When the (0 0 1) facet of monoclinic AgCuGa2Te2Se2 [C2, No. 5] is calculated with r2SCAN+rVV10, the E_surf is 0.59 J/m2.
We ran r²SCAN on orthorhombic BaAl2Te2Se2 [Cccm, No. 66] and found that its G is 14 GPa and its Young's modulus E is 35 GPa.
We ran r²SCAN on the (1 1 1) facet of gamma′-Ni3Al and found that its WF is 4.84 eV.
We ran r²SCAN on antiperovskite Co3SnC and found that its compression modulus is 220 GPa.
When monoclinic KBPO4F [Cc, No. 9] is calculated with r²SCAN, the compression modulus is 41 GPa.
When the (210) surface of B2 MnNi [Pm-3m] is calculated with r²SCAN, the WF is 4.19 eV.
In the lab, Li2ZrO3 (C2/c) shows a smallest direct gap of 5.5 eV (powder, UV-vis diffuse reflectance). When monoclinic Li2ZrO3 is calculated with G0W0 with spin-orbit coupling, the calculated electronic band gap is 6.39 eV.
When cubic intermetallic YPtBi [F-43m, No. 216] is calculated with the RPA on a second structure type (on r2SCAN's orbitals), the RPA total energy of the ZrBeSi-type polymorph relative to this structure is 268 meV/atom.
We ran GGA-PBEsol on cubic Nb3Ni3C (niobium nickel carbide) [Fd-3m, No. 227] (temperature: 300) and found that its relative contribution of four-phonon processes to the scattering of heat-carrying modes at 300 K, from the Boltzmann transport equation with the PBEsol functional is 16.0 % and its phonon mean free path at 50% cumulative lattice thermal conductivity at 300 K (BTE, PBEsol) is 21.6 nm.
We ran HSE on ZrVO4 [P2/c] and found that its net spin moment is 0.00 Bohr magnetons per atom.
When monoclinic Sr4Nb5O15 (strontium niobium oxide) [C2/m, No. 12] is calculated with r²SCAN, the G is 102 GPa and the Young's modulus E is 261 GPa.
When the (1 1 0) facet of clinopyroxene CaMnSi2O6 is calculated with r²SCAN, the E_surf is 0.83 J/m2.
When PbMnO(BO3) [Pnma] is calculated with r2SCAN+U, the density is 6.40 g/cm^3 and the E_hull (compound itself excluded from the hull) is -29 meV/atom.
We ran r²SCAN on tetragonal BaCu4O4 (barium copper oxide) [P4/nbm, No. 125] and found that its density is 5.68 g/cm^3, its E_hull (compound itself excluded from the hull) is 66 meV/atom, its cohesive energy Ec is 4.33 eV per atom and its total density of states (TDOS) at EF is 0.41 per eV per atom.
When orthorhombic CdSb2O5 [Pbca, No. 61] is calculated with HSE, the calculated direct band gap is 2.32 eV.
As measured, Ni2SiO4 (Pnma) has an ordered moment of 2.08 μB (for Ni, the larger of two sites' moments, at 2 K, by neutron diffraction, on a powder). When Ni2SiO4 spinel is calculated with HSE, the maximum local magnetic moment is 1.72 Bohr magnetons, the magnetization is 0.00 T and the energy change from FM to the most stable non-FM ordering is -1 meV per magnetic atom.
We ran r²SCAN on the (1 1 0) facet of orthorhombic intermetallic Sc2Ni2Sn [Cmmm, No. 65] (non-spin-polarized) and found that its WF is 3.38 eV.
When inverse spinel MgGa2O4 [Imma, No. 74] is calculated with r2SCAN+U, the G is 101 GPa and the Young's modulus E is 259 GPa.
We ran r2SCAN, Reuss's bound at 300 K on tetragonal MgBeSi2As4 [I-4, No. 82] and found that its bulk modulus in the Reuss approximation at T = 300 K from the r2SCAN meta-GGA is 71.3 GPa.
When orthorhombic AlAsO3 [Pnma, No. 62] is calculated with HSE, the Young's modulus E from the HSE06 hybrid functional is 269 GPa, the G is 110 GPa, the K is 166 GPa, the G_min is 85.5 GPa and the proportion of the volume reduction under hydrostatic pressure taken up along the direction of lowest linear compressibility is 30.9 %.
In experiments on RbIO4 (I41/a), the volume is 19.04 Å³/atom (diffraction). We ran r²SCAN on scheelite-type RbIO4 and found that its average volume per atom is 19.1 A^3/atom.
We ran the RPA on formation and cohesion (on r2SCAN's orbitals) on tetragonal ordered MgSe0.2S0.8 [I4/mmm, No. 139] and found that its atomisation energy per atom within the random phase approximation (RPA) is 3.72 eV per atom and its ΔEf^RPA is -1.70 eV per atom.
When tetragonal Nb5Se2 (niobium selenide) [I4/mmm, No. 139] is calculated with optB86b-vdW, the density is 7.88 g/cm^3, the E_hull (compound itself excluded from the hull) is 17 meV/atom and the total density of states (TDOS) at EF is 0.78 per eV per atom.
When orthorhombic Al2VO5 (aluminum vanadium oxide) [Cmcm, No. 63] is calculated with HSE, the calculated electronic band gap is 2.22 eV.